First-principles data

According to r2SCAN+D3(BJ)-ATM, Zn substituting for Ga in GaAl2B2N5 in Imm2 (1 in 5) has a calculated largest gap near EF of 2.865 eV and a calculated highest occupied to lowest unoccupied eigenvalue gap of 0.212 eV.
At the HSE06 level, GaAl7As4Sb4 in R3m shows a calculated largest gap near EF of 1.114 eV and a calculated highest occupied to lowest unoccupied eigenvalue gap of 1.114 eV.
At the r2SCAN level, GeSi6 in I4_1/amd shows a calculated largest gap near EF of 0.685 eV and a calculated highest occupied to lowest unoccupied eigenvalue gap of 0.685 eV.
According to r2SCAN50, neutral V_Sn in CsKZnSn in Ama2 (32 atoms/cell) (remark: doubtful) has a calculated largest gap near EF of 2.021 eV and a calculated highest occupied to lowest unoccupied eigenvalue gap of 2.021 eV.
According to PBEsol, N_O (site 2 of 2) in LaYCu2O4 in P-3m1 (sublattice concentration 1/16) has a calculated largest gap near EF of 2.276 eV and a calculated highest occupied to lowest unoccupied eigenvalue gap of 0.000 eV.
Experiment gives undoped PbO2 (β, P42/mnm) an optical gap of 1.7 eV. At the HSE06 level, S_O in plumbic oxide in Pnnm (sublattice concentration 1/16) shows a calculated largest gap near EF of 0.406 eV and a calculated highest occupied to lowest unoccupied eigenvalue gap of 0.406 eV.
According to r2SCAN, a neutral Mn vacancy in Sr2MnZnO2S2 in Cm (32-atom cell) has a calculated largest gap near EF of 1.681 eV and a calculated highest occupied to lowest unoccupied eigenvalue gap of 0.072 eV.
According to LDA, a neutral Se vacancy (next to 1 Ga and 1 In) in InGaSe3 in Cc (30-atom cell) has a calculated largest gap near EF of 1.042 eV and a calculated highest occupied to lowest unoccupied eigenvalue gap of 1.042 eV.
According to PBE0-1/3, InGa3As2Sb2 in Cmm2 has a calculated largest gap near EF of 1.356 eV and a calculated highest occupied to lowest unoccupied eigenvalue gap of 1.356 eV.
At the optB88-vdW level, Cd6HgSe7 in R3m shows a calculated largest gap near EF of 0.224 eV and a calculated highest occupied to lowest unoccupied eigenvalue gap of 0.224 eV.
In experiments on undoped Mg2SiO4 (forsterite, Pnma), the band gap is 8.7 eV (300 K, normal-incidence specular reflectance). At the HSE06 level, Te substituting for Si in Mg2SiO4 in Cmc21 (1 in 10) shows a calculated largest gap near EF of 4.849 eV and a calculated highest occupied to lowest unoccupied eigenvalue gap of 4.849 eV.
According to HSE06, Cu substituting for Ag in SrAgCrSe3 in P21/m (1 in 4) has a calculated largest gap near EF of 0.944 eV, a calculated highest occupied to lowest unoccupied eigenvalue gap of 0.944 eV, a net spin magnetisation per cell of 12 μB and a largest on-site spin moment of 3.210 μB.
At the HSE03 level, Zr12Si4O31F in Cm shows a calculated largest gap near EF of 4.688 eV, a calculated highest occupied to lowest unoccupied eigenvalue gap of 0.522 eV and a largest on-site spin moment of 0.439 μB.
At the HISS level, neutral O_i in Cs2ZnS2 in Ibam (30 atoms/cell) shows a calculated largest gap near EF of 4.055 eV and a calculated highest occupied to lowest unoccupied eigenvalue gap of 4.055 eV.
According to HISS, Au_Cu in Mg5CuO6 in C2/m (sublattice concentration 1/4) (remark: doubtful) has a calculated largest gap near EF of 3.296 eV.
Measurements on undoped MgTiO3 (geikielite, R-3) find a band gap of 3.7 eV. According to B1WC, Pt_Ti in LiNbO3-type magnesium titanium trioxide in R3c (sublattice concentration 1/8) has a calculated largest gap near EF of 3.521 eV and a calculated highest occupied to lowest unoccupied eigenvalue gap of 3.521 eV.
At the DD-r2SCANH level, a neutral Se-on-Au antisite in Cs5AuO2Se in P4/mmm (36-atom cell) (remark: doubtful: differences from other cells or methods may come from unequal k-meshes, smearings or other settings) shows a calculated largest gap near EF of 2.416 eV and a calculated highest occupied to lowest unoccupied eigenvalue gap of 2.416 eV.
Experimentally, MnF2 (phase not stated) has a band gap of 9.9 eV (polymorph uncertain). Experimentally, MnF2 (rutile, P42/mnm) has an ordered moment of 5 μB (for Mn). At the HSE06 level, α-PbO2-type manganous fluoride shows a calculated largest gap near EF of 4.865 eV, a calculated highest occupied to lowest unoccupied eigenvalue gap of 4.865 eV and a largest on-site spin moment of 4.444 μB.
In the lab, undoped ZnTe (cubic, F-43m) shows a band gap of 2.28 eV (300 K, direct). According to WC, Sc_Zn in zinc telluride (sublattice concentration 1/16) has a calculated largest gap near EF of 1.249 eV and a calculated highest occupied to lowest unoccupied eigenvalue gap of 0.000 eV.
Experimentally, MgZn2O3 (alloy, P63mc) has a band gap of 3.99 eV (film, optical transmission). At the B1WC level, MgZn2O3 in P-3m1 shows a calculated largest gap near EF of 3.127 eV and a calculated highest occupied to lowest unoccupied eigenvalue gap of 3.127 eV.
According to HSE06, neutral V_N (next to 3 Ga and 1 In) in InGa6AlN8 in F-43m (32 atoms/cell) has a calculated largest gap near EF of 2.000 eV and a calculated highest occupied to lowest unoccupied eigenvalue gap of 0.000 eV.
When undoped Zr3N4 (cubic Th3P4 type, I-43d) is measured, the band gap is 1.6 eV (direct; spectroscopy combined with theory, soft X-ray spectroscopy). At the B3PW91 level, Co_Zr in c-trizirconium tetranitride (sublattice concentration 1/12) (remark: doubtful) shows a calculated largest gap near EF of 0.785 eV, a net spin magnetisation per cell of 0.250 μB and a largest on-site spin moment of 0.122 μB.
According to HSE06, neutral V_O (site 3 of 3) in Sr2Zn3O5 in Immm (50 atoms/cell) has a calculated largest gap near EF of 1.430 eV and a calculated highest occupied to lowest unoccupied eigenvalue gap of 1.430 eV.
At the GW (G0W0 from r2SCAN) level, neutral V_S (site 3 of 5) in Cd5ZnS5Te in Cm (36 atoms/cell) shows a calculated largest gap near EF of 1.918 eV and a calculated highest occupied to lowest unoccupied eigenvalue gap of 1.918 eV.
According to HSE06, Si_Ga (site 1 of 2) in In5Ga2P7 in R3m (sublattice concentration 1/6) has a calculated largest gap near EF of 0.552 eV and a calculated highest occupied to lowest unoccupied eigenvalue gap of 0.000 eV.
According to DSH, HgZn2S2Se in R3m has a calculated largest gap near EF of 1.333 eV and a calculated highest occupied to lowest unoccupied eigenvalue gap of 1.333 eV.
According to N12, Pb2Sn2SeTe3 in R-3m has a calculated largest gap near EF of 0.284 eV and a calculated highest occupied to lowest unoccupied eigenvalue gap of 0.284 eV.
When YVO4 (zircon, I41/amd) is measured, the band gap is 3.8 eV (single crystal, optical absorption and reflectance). According to HSE06, scheelite-type yttrium vanadate has a calculated largest gap near EF of 4.397 eV and a calculated highest occupied to lowest unoccupied eigenvalue gap of 4.397 eV.
In experiments on undoped La2O3 (P-3m1), the band gap is 5.4 eV. According to HSE06, Si_O (6-fold site) in hexagonal lanthanum sesquioxide in P-3m1 (16.7% Si substitution) has a calculated largest gap near EF of 1.367 eV and a calculated highest occupied to lowest unoccupied eigenvalue gap of 0.000 eV.
At the M06-HF level, Ga2Al3BAs6 in Cm shows a calculated largest gap near EF of 5.732 eV and a calculated highest occupied to lowest unoccupied eigenvalue gap of 5.732 eV.
According to PBEsol, Co_Mn in Rb3MnH5 in I4/mcm (sublattice concentration 1/4) (remark: not the ground state) has a calculated largest gap near EF of 1.099 eV and a calculated highest occupied to lowest unoccupied eigenvalue gap of 1.099 eV.
Experimentally, undoped Sc2Se3 (Fddd) has a band gap of 2.13 eV. At the HSE06 level, I_Se (site 1 of 2) in scandium sesquiselenide in C2/m (sublattice concentration 1/18) shows a calculated largest gap near EF of 1.460 eV and a calculated highest occupied to lowest unoccupied eigenvalue gap of 0.000 eV.